HSE06 predicts that Bi3NdO4Cl4 in Pmm2 (remark: 4f levels left out) has a calculated minimum vertical gap between the valence and conduction bands of 3.68 eV.

When Bi2GeTe4 (R-3m) is measured, the band gap is 0.2 eV. HSE06 predicts that Bi2GeTe4 in R-3m has a calculated minimum vertical gap between the valence and conduction bands of 0.89 eV.